## B-Ta2O5 in C2/c
evGW0@r2SCAN results
calculated band gap: 4.93 eV
expt.: Ta2O5 (Amm2): band gap = 4.0 eV (powder, diffuse reflectance)

## Se2 Sn1 in No. 166, +1% [11-20] uniaxial strain
HSE06+D3 results
calculated smallest direct gap: 1.404 eV
energy relative to the unstrained cell: 0.785 meV/atom
uniaxial stress, positive in tension: 0.933 GPa
expt.: unstrained Se2 Sn1 (CdI2 type, P-3m1): smallest direct gap = 1.97 eV (single crystal, 77 K, allowed direct transitions, optical absorption edge)

## C2H8IN in No. 12
vdW-DF results
remark: doubtful
hole mass (harmonic mean over directions): 5.518 m_e

## C6H6ClNO in No. 4
HSE06+D3(BJ) results
calculated smallest direct gap: 4.893 eV

## Ca3 Fe1 Ru1 S8 in No. 160
GGA-PBEsol results
net moment: 0.28 μB/atom

## wurtz-stannite AgCd2GaS4, (001) plane strained biaxially by -4.5%, remaining dimensions unchanged
HSE results
calculated smallest direct gap: 2.362 eV
expt.: unstrained AgCd2GaS4 (Pmn21): band gap = 2.28 eV (single crystal, 297 K, optical absorption edge)

## Li5 Mn1 Pt6 in No. 71, in the unit cell of Mg5MnPt6
r²SCAN results
mean distance to the nearest neighbour: 2.703 Å
mean distance from the Li site to its 12 nearest neighbours: 2.812 Å

## CuAgAl2S2Te2 in P1, P1 order with 58% unlike pairs
AM05 results
remark: doubtful: it includes the strain energy of another functional's geometry
energy relative to the P1 order with 67% unlike pairs: 17.93 meV/atom

## H1 Ho1 S1 in No. 187
r²SCAN results
density of states within about 0.2 eV of the Fermi level: 1.733 states/eV per atom
mean Fermi velocity: 0.410 10⁵ m/s
spin polarisation near the Fermi level: -97.66 %
largest spin moment on one atom: 3.849 μB

## karrooite (MgTi2O5) in No. 63
rigid-ion Morse (force field) results
volume: 11.7 Å³/atom
expt.: volume = 11.37 Å³/atom (diffraction)

## Hg2AgSb in Amm2
r²SCAN results
remark: doubtful
density of states within about 0.2 eV of the Fermi level: 0.164 states/eV per atom
mean Fermi velocity: 7.511 10⁵ m/s

## In2 O1 in No. 227
optB88-vdW results
calculated band gap: 0.33 eV

## In1 Mg2 Rh1 in No. 63
GGA-PBEsol results
density of states within about 0.2 eV of the Fermi level: 0.432 states/eV per atom

## Ir1 Pb1 Te4 in No. 10
r2SCAN+rVV10 results
bulk modulus: 58 GPa

## C1 N1 Ti4 Zr4 in No. 12
PET-OMat-S (machine-learned potential) results
remark: without LO-TO splitting
top optical phonon: 659 cm-1

## cubic CaSiO3 perovskite, -3% [001] uniaxial strain
HSE results
volume: 9.0 Å³/atom
expt.: unstrained CaSiO3 (P-1): volume = 12.56 Å³/atom (diffraction)